Calculations on monoclinic MgZnTe2O8 (space group No. 3) with PBE yield an electron effective mass of 0.26 electron masses.
Calculations on aragonite-type PbCO3 (biaxial ε_∥ = +1%, (001) plane) with r2SCAN+rVV10 yield an electron effective mass of 0.64 electron masses.
With r²SCAN, we obtain for cubic ordered Al0.25In0.75P (space group No. 215) (in the AlIn3As4 lattice) an electron effective mass of 0.06 electron masses.
With PBE, we obtain for trigonal GaScO3 (space group No. 156) an electron effective mass of 0.39 electron masses.
With PBE, we obtain for trigonal Sc2AlN3 (space group No. 164) an electron effective mass of 0.32 electron masses.
Calculations on orthorhombic Cd3BeS2Se2 (space group No. 35) with PBEsol yield an electron effective mass of 0.14 electron masses.
With PBEsol, we obtain for Sc2InGaN4 (space group P3m1) (on the lattice of Sc2InAlN4) an electron effective mass of 0.21 electron masses.
Calculations on ZrO2 (space group Pca21) with PBE (remark: doubtful) yield an electron effective mass of 1.93 electron masses.
Calculations on open-framework Si (Si24) (space group No. 63) (biaxial ε_∥ = +3%, (100) plane) with PBEsol yield an electron effective mass of 0.28 electron masses. As measured, unstrained Si (Fd-3m) has an electron mass of 0.191 mₑ (the transverse mass).
Calculations on orthorhombic Ta2O5 (space group No. 25) with LDA yield an electron effective mass of 0.56 electron masses.
With PBE+D3(BJ), we obtain for monoclinic W2Mo2S7Se (space group No. 6) (biaxial ε_∥ = -0.5%, (001) plane) (remark: doubtful: the k-points may have missed a band edge, or a crossing of bands) an electron effective mass of 0.58 electron masses.
Calculations on Y2GeSiO7 (space group Cm) (-1% uniaxial strain along [001]) with PBEsol yield an electron effective mass of 0.47 electron masses.
Calculations on Zn2SnGeO6 (space group R3) (-0.75% biaxial strain in the (10-10) plane) with PBEsol yield an electron effective mass of 0.21 electron masses.
With PBE+D3(BJ), we obtain for hexagonal SnSi4C7 (space group No. 174) (remark: doubtful: the gap is so narrow that the bands may be inverted) an electron effective mass of 0.05 electron masses.
Calculations on GeSi6C7 (space group R3m) (on the lattice of SnSi6C7) with r²SCAN yield an electron effective mass of 0.42 electron masses.
Calculations on Ag3Cu5O4 (space group C2) with PBEsol yield an electron effective mass of 1.13 electron masses.
With PBE, we obtain for M'-type YTaO4 (uniaxial [100] strain of +0.8%) an electron effective mass of 1.82 electron masses.
Calculations on tetragonal Zn3SeTe2 (space group No. 119) (uniaxial [001] strain of -1.2%) with LDA yield an electron effective mass of 0.08 electron masses.
With r²SCAN, we obtain for rhombohedral AlBN2 (space group No. 160) (biaxial ε_∥ = +2%, (0001) plane) an electron effective mass of 0.42 electron masses.
With PBEsol, we obtain for monoclinic Cd4SSe2Te (space group No. 6) an electron effective mass of 0.06 electron masses.
With LDA, we obtain for orthorhombic SnTiN2Cl2 (space group No. 25) (remark: doubtful) an electron effective mass of 0.75 electron masses.
With WC, we obtain for tetragonal BaCaTi2O6 (space group No. 123) (in the BaSrTi2O6 lattice) an electron effective mass of 0.56 electron masses.
With LDA, we obtain for rhombohedral ordered AlAs0.5Sb0.5 (space group No. 160) an electron effective mass of 0.10 electron masses.
With RPBE, we obtain for orthorhombic ordered AlP0.25As0.75 (space group No. 25) (+2.25% (001) biaxial strain, out-of-plane dimension fixed) (remark: doubtful) an electron effective mass of 0.23 electron masses.